Computed values

| Formula | Symmetry | System | lab value | Theory | Remark | Result |
|---|---|---|---|---|---|---|
| triclinic TiWMo2Al12 | P-1, no. 2 | - | - | DFT (PBE) | doubtful: the cell and its end members may not have kept one structure | enthalpy of mixing ΔH_mix from the C2/m end members TiMoAl6 and WMoAl6 -14.82 meV per atom |
| 1T-SnS2 | - | two-dimensional structure, 3L | SnS2 (P-3m1): electron affinity = 4.2 eV | DFT (r2SCAN) | - | E_vac − E_CBM 5.2 eV |
| MoSi2C3 | P3m1 | neutral C-on-Mo antisite (site 1 of 2), 48-atom cell | - | DFT (r2SCAN) | - | mean outward relaxation of the nearest neighbours around the defect -0.414 Å; greatest distance moved by any host atom 0.572 Å |
| trigonal ordered PtSe1.5Te0.5 | P3m1, no. 156 | two-dimensional structure, 3L | - | PBE+D3(BJ) | - | calculated electronic band gap 0.0 eV |
| CoNiAl2 | Pmma | (100) surface, 8.1 Å film | - | DFT (PBE) | - | WF 4.8 eV |
| orthorhombic Si4C3Ge | Amm2, no. 38 | neutral native C interstitial (C_i), 48-atom simulation cell | - | r2SCAN+rVV10 | - | electronic density of states near the Fermi level (within about 0.4 eV) 0.037 states/eV per atom |
| CoAl3 | R-3m | - | - | DFT (PBEsol) | - | electronic density of states near the Fermi level (within about 0.2 eV) 0.492 states/eV per atom; mean carrier speed at the Fermi energy 5.208 10⁵ m/s; spin polarization around the Fermi energy -19.91 %; max. atomic spin moment ms 0.589 μ_B |
| orthorhombic PtPdGeSi | Pmn2_1, no. 31 | (100) facet, thickness t = 7.2 Å | - | DFT (PBEsol) | - | electronic density of states near the Fermi level (within about 0.2 eV) 0.392 states/eV per atom |
| monoclinic MnPS3 | C2/m, no. 12 | - | - | r2SCAN+rVV10 | not the ground state | average spacing between neighboring layers 6.488 Å |
| monoclinic ordered TiSi0.5Ge0.5 | C2/m, no. 12 | - | - | PET-MAD-S 1.6 (machine-learned potential) | without LO-TO splitting | top zone-centre optical mode 366 cm^-1 |
| rhombohedral ordered KCl0.75Br0.25 | R-3m, no. 166 | Te substitutional on Br (TeBr), 1-in-4 replacement | - | DFT (PBEsol) | - | lattice constant a 4.459 Å; lattice parameter c 44.65 Å; mean dopant–neighbour distance over the 6 closest atoms 3.389 Å; relative variation of the volume per atom 1.525 % |
| tetragonal TiNiSn | I-4m2, no. 119 | Ir substitutional on Ni (IrNi), 1-in-8 doping, with +0.75% equibiaxial strain parallel to (001) | - | DFT (PBE) | - | lattice constant a 4.238 Å; lattice parameter c 5.985 Å; mean dopant–neighbour distance over the 8 closest atoms 2.642 Å; relative variation of the volume per atom 1.097 % |
| hexagonal Zn2In2S5 | P6_3mc, no. 186 | - | optical gap = 2.5 eV (hexagonal, 300 K, from fundamental absorption edge) | PBE+D3(BJ) | - | calculated smallest direct gap 0.183 eV |
| monoclinic W2MoS3Se3 | Cm, no. 8 | two-dimensional structure, 1L nanosheet | - | DFT (PBE) | doubtful | E_vac − E_VBM 5.3 eV |
| monoclinic GaSc2AlB2N6 | Cm, no. 8 | - | - | DFT (PBEsol) | - | effective mass of electrons 1.10 m₀ |
| NbMoS4 | C2/m | sheet, 2 layers | - | DFT (LDA) | - | WF 6.3 eV |
| monoclinic ScZn12 | C2/m, no. 12 | neutral Zn-site vacancy (VZn) (14-fold site), Zn-rich limit, 26-atom supercell | - | PET-MAD-S 1.6 (machine-learned potential) | - | formation energy E_f 0.7 eV |
| TiSnO4 | Pmn21 | (100) surface, 7.7 Å film | - | DFT (PBEsol) | - | mean nearest-neighbour distance 1.911 Å; z_max − z_min of the slab's atomic positions 6.707 Å; closest atom–atom distance 1.785 Å |
| orthorhombic Mg2CdSe2S | Cmc2_1, no. 36 | - | - | MACE-MPA-0 (machine-learned potential) | - | atomic volume 27 Å³/atom |
| beta-PtI2 | P21/c | (010) surface, 12.8 Å film | - | optB88-vdW | - | calculated smallest direct gap 0.499 eV |
| In3Ga3S3Te2Se | - | two-dimensional structure | - | DFT (PBEsol) | - | calculated electronic band gap 1.9 eV |
| cubic Mg2Pb | Fm-3m, no. 225 | (111) facet, thickness t = 12.0 Å | - | DFT (r2SCAN) | - | E_vac − E_VBM 3.4 eV |
| orthorhombic HInO2 | Pmn2_1, no. 31 | (100) facet, thickness t = 16.7 Å | HInO2 (Pmn21): optical gap = 3.7 eV (at an unstated temperature, by diffuse reflectance, on a powder) | PBE+D4 | - | calculated electronic band gap 1.5 eV |
| monoclinic Cu3Al2 | C2/m, no. 12 | (001) facet, thickness t = 8.6 Å | - | DFT (PBE) | - | electronic density of states near the Fermi level (within about 0.2 eV) 0.335 states/eV per atom |
| orthorhombic Al2In2P3As | Amm2, no. 38 | - | - | DFT (PBE) | - | calculated electronic band gap 1.4 eV |
| tetragonal Zr2CO | P4/mmm, no. 123 | (110) facet, thickness t = 4.6 Å | - | SevenNet-l3i5 (machine-learned potential) | - | surface energy 1.1 J/m² |
| monoclinic SnPbSi4Ge6 | C2, no. 5 | - | - | DFT (PBE) | - | enthalpy of mixing ΔH_mix from the Imm2 end members SnSi2Ge3 and PbSi2Ge3 1.336 meV per atom |
| tetragonal InPb4Te5 | I4/mmm, no. 139 | (110) facet, thickness t = 6.4 Å | - | DFT (r2SCAN) | - | electronic density of states near the Fermi level (within about 0.2 eV) 0.181 states/eV per atom |
| Sn3H | - | sheet, with Br for the outermost H | - | PW91 | - | calculated electronic band gap 0.0 eV |
| trigonal MgCd2PAs | P3m1, no. 156 | (11-20) facet, thickness t = 4.2 Å | - | HSE06@PBE | - | calculated smallest direct gap 1.515 eV |
| LiBeAs | - | (100)-cut slab, around 9 Å in thickness, indices relative to the ordered structure's axes | - | DFT (r2SCAN) | - | E_vac − E_VBM 4.4 eV |
| hexagonal LuThAl6 | P-6m2, no. 187 | (11-20) facet, thickness t = 9.4 Å | - | DFT (PBEsol) | - | electronic density of states near the Fermi level (within about 0.2 eV) 0.534 states/eV per atom |